OFR2 run on Ga2Al3PBi4 [R3m, #160], in the Ga2Al3PSb4 lattice finished: density of states within about 0.2 eV of the Fermi level = 0.041 states/eV per atom
SevenNet-l3i5 (machine-learned potential) run on KCs2OI [P4/mmm, #123] finished: volume = 38.9 Å³/atom
PBEsol run on Ge2Sn4Se5Te [P3m1, #156], -0.5% (11-20) biaxial strain finished: energy relative to the unstrained cell = 0.357 meV/atom, mean in-plane stress, positive in tension = -0.466 GPa
r2SCAN run on tetragonal perovskite RuSrO3 [I4/mcm, #140], -1% uniaxial strain parallel to [001] finished: volume = 12.1 Å³/atom [experiment: unstrained RuSrO3 (Pnma): volume 12.08 Å³/atom (diffraction)]
optB88-vdW run on AgGa3As2Se2 [P-4m2] finished: formation energy = -0.37 eV/atom
HSE06 run on TiOs2Sn [Fm-3m], on the lattice of TiOs2Ge finished: lowest optical phonon at the zone centre (negative if imaginary) = 221.5 cm⁻¹
PBEsol run on AlYO3 [P2_1/m, #11] finished: elastic Debye temperature = 541.0 K
r2SCANh run on NbLi2PO6 [R-3, #148] finished: volume = 8.8 Å³/atom
PBEsol+D3(BJ) run on Lu2S2Te [Immm, #71] finished: hole mass (harmonic mean over directions) = 0.301 m_e
r2SCAN run on WSiGe [P3_212, #153], in the TaSiGe lattice finished: lowest optical phonon at the zone centre (negative if imaginary) = 103.8 cm⁻¹
PBEsol run on Zn2HgTe3 [P3m1, #156] finished: lowest optical phonon at the zone centre (negative if imaginary) = 23.35 cm⁻¹
PBEsol run on Ir3In2Al [P4/mmm] finished: density of states within about 0.2 eV of the Fermi level = 0.326 states/eV per atom, shear modulus (Hill average) = 85.52 GPa, Young's modulus (Hill average) = 226.3 GPa, elastic constant C11 = 350.4 GPa, elastic constant C12 = 112.0 GPa, elastic constant C13 = 179.4 GPa
HSE06 run on Au2CaSi2 [I4/mmm, #139] finished: calculated band gap = 0.00 eV
HSE06 run on NiPdZrSi2 [I-4m2, #119] finished: formation energy = -0.87 eV/atom
PET-OMat-S (machine-learned potential) run on Cu2ZrSe3 [C2/m] finished: volume = 21.5 Å³/atom
r2SCAN+rVV10 run on Zn2Hg3S4Te [R3m, #160] (remark: doubtful: it includes the strain energy of another functional's geometry) finished: formation energy = -0.45 eV/atom